Computed values

- Hf2VW (space group Fm-3m): PET-OMat-S (machine-learned potential) V/N 18.6 Å^3/atom
- CdSbAs (space group No. 160): r²SCAN theoretical bandgap energy 0.00 eV
- Rh2AgZn3 (space group Cmmm): PBEsol V/N 13.7 Å^3/atom
- Li2IrIn (space group No. 216): SevenNet-l3i5 (machine-learned potential) V/N 15.8 Å^3/atom [observed: Li2IrIn (Fm-3m): volume = 17.01 Å³/atom (diffraction)]
- Sc2ZrIn (space group No. 123): LDA bulk modulus K 82 GPa
- CoNi3Ga4Ge4 (space group No. 121), -3.6% uniaxial strain along [110], other dimensions held: PBEsol theoretical bandgap energy 0.00 eV
- OsHCl6 (space group No. 12), at 2 GPa: r2SCAN+SOC magnetic moment per atom 0.00 μ_B/atom
- L21 MgNi2Sb: SevenNet-0 (machine-learned potential) V/N 14.6 Å^3/atom [observed: volume = 13.84 Å³/atom (diffraction)]